Computed values

| Compound | Symmetry | System | experimental value | Theory | Remark | Result |
|---|---|---|---|---|---|---|
| CaIrO3 | Cmcm, No. 63 | - | band gap = 0.34 eV (post-perovskite, resistivity) | hybrid DFT (HSE06) | - | calculated band gap 0.0 eV |
| Fr2PoCl4Br2 | I4/mmm | (101) surface, 12.4 Å film | - | DFT (r2SCAN) | - | electron affinity 3.3 eV |
| Ag2La4HgSn | Pmmm, No. 47 | Sb(Sn) defect, 1 in 4 | - | DFT (r2SCAN) | - | lattice constant a 3.812 Å; lattice constant b 7.738 Å; lattice constant c 7.869 Å; mean distance from the doped site to its 14 nearest neighbours 3.604 Å; change in volume per atom -0.098 % |
| In7P2As2Sb3 | Cm, No. 8 | Bi(As) defect (site 2 of 2), 1 in 6 | - | MS1 | doubtful: it includes the strain energy of another functional's geometry | substitution energy 0.6 eV |
| In2GaAlP4 | Pm, No. 6 | neutral V(Al) defect (site 2 of 2), 32-atom cell | - | DFT (r2SCAN) | doubtful: the cell, or its vacuum, may be too small for this result | mean outward shift of the defect site's first shell of neighbours 0.280 Å; largest shift of a host atom 0.947 Å |
| Hf3Pd3Zn2 | P63/mcm, No. 193 | Cd(Pd) defect, 1 in 12 | - | DFT (r2SCAN) | - | density of states within about 0.4 eV of the Fermi level 0.563 states/eV per atom |
| Zr2Pd9Zn | P4/mmm, No. 123 | Ti(Zr) defect, 1 in 4 | - | mBEEF | doubtful: it includes the strain energy of another functional's geometry | substitution energy 0.8 eV |
| NaAg2AsO4 | I-42m | Si substituting for As, 1 in 4 | - | r2SCAN+D3(BJ) | - | net spin moment of the cell 1 μB; largest spin moment on one atom 0.097 μB |